Simulation summary

We ran PET-MAD-S 1.6 (machine-learned potential) on AgPdRhTi [Pmmm] and found that its K_0 is 169 GPa. We ran PBEsol on Ga3BP4 [R3m] and found that its K_0 is 96 GPa. We ran PET-OMAD-S (machine-learned potential) on RbN3 [R-3m] and found that its K_0 is 16 GPa. Experimentally, RbN3 (I4/mcm) has a bulk modulus of 18.4 GPa (295 K, in-situ high-pressure X-ray diffraction). When Ag2SrS2 [I4_1/amd] is calculated with PET-OMat-S (machine-learned potential), the K_0 is 38 GPa. We ran PET-OMAD-S (machine-learned potential) on RuV3 [Pm-3n] and found that its K_0 is 224 GPa. We ran PET-OMAD-S (machine-learned potential) on Sc3GaO [Pm-3m] and found that its K_0 is 107 GPa. We ran PET-OMAD-S (machine-learned potential) on Al2InSb3 [I-4m2] and found that its K_0 is 47 GPa. We ran SevenNet-0 (machine-learned potential) on BiCdCsBr6 [P312] and found that its K_0 is 10 GPa. When GaLa3C [Pm-3m] is calculated with optPBE-vdW, the K_0 is 56 GPa. When CuIr2Ta [P4/mmm] is calculated with SevenNet-l3i5 (machine-learned potential), the K_0 is 279 GPa. We ran MACE-MPA-0 (machine-learned potential) on GaFeIrSc [F-43m] and found that its K_0 is 145 GPa. When ScGe2TaO8 [I-4m2] is calculated with PET-OMat-S (machine-learned potential), the K_0 is 197 GPa. We ran PET-OMAD-S+D3(BJ) (machine-learned potential) on HfSe2BrCl [P1] and found that its K_0 is 31 GPa. When Sr3BaS4 [P4/mmm] is calculated with r²SCAN, the K_0 is 50 GPa. When TiHf2SiC4 [P3m1] is calculated with MACE-MPA-0+D3(BJ) (machine-learned potential) (remark: doubtful: it relaxed to a cell whose proportions differ from the given one's by over 8%), the K_0 is 153 GPa. We ran PET-MAD-S 1.6 (machine-learned potential) on SnThK2S4 [P2/m] and found that its K_0 is 38 GPa.